DFT results

| formula | symmetry | case | lab value | method | remark | result |
|---|---|---|---|---|---|---|
| orthorhombic Ga4P3As | Amm2, #38 | Zn_Ga center (next to 2 As and 2 P), site fraction 1/16 | - | DFT-r2SCAN | - | ΔE_sub 0.9 eV |
| 3R-MoTe2 | - | nanosheet, N = 3 layers | MoTe2 (P63/mmc): electron affinity = 4.14 eV (film, 5.6 nm, UPS valence edge combined with the Tauc gap) | DFT (LDA) | doubtful | CBM depth below vacuum 3.3 eV |